crystal; symmetry; system; lab value; functional; result
PbTa2O6; P4/mmm; -; -; HSE; energy of formation -2.61 eV per atom
Mn8TaZr3; R3m; spin polarisation off; -; SOGGA; computed band gap 0.00 eV
dicobalt arsenide (Co2As); I4/mmm; -; -; HSEsol; elastic Debye temperature 507.6 K
Ta3Ni; Pm-3n; on the lattice of Ta3Ru; -; r²SCAN; net moment 0.00 μB per atom
Al2As3In4Sb3; P-4m2; +2.4% (001) biaxial strain, out-of-plane dimension fixed; -; GGA-PBEsol; "energy relative to the unstrained cell 11.62 meV/atom; mean in-plane stress, positive in tension 2.509 GPa"
CClN; I4mm; under 3 GPa pressure; CClN (Pmmn) at ambient pressure: volume 21.63 Å³/atom (diffraction); rVV10; volume 18.3 Å³ per atom
Ba2CoNPt; P4/mmm; under 4 GPa pressure; -; r²SCAN; "lattice constant a 5.565 Å; lattice constant c 3.519 Å; density 8.269 g/cm³; mean distance to the nearest neighbour 2.475 Å"
F4O2Rb2Te; I4/m; uniaxial [100] strain of -1.5%; -; HSE; volume 19.9 Å³ per atom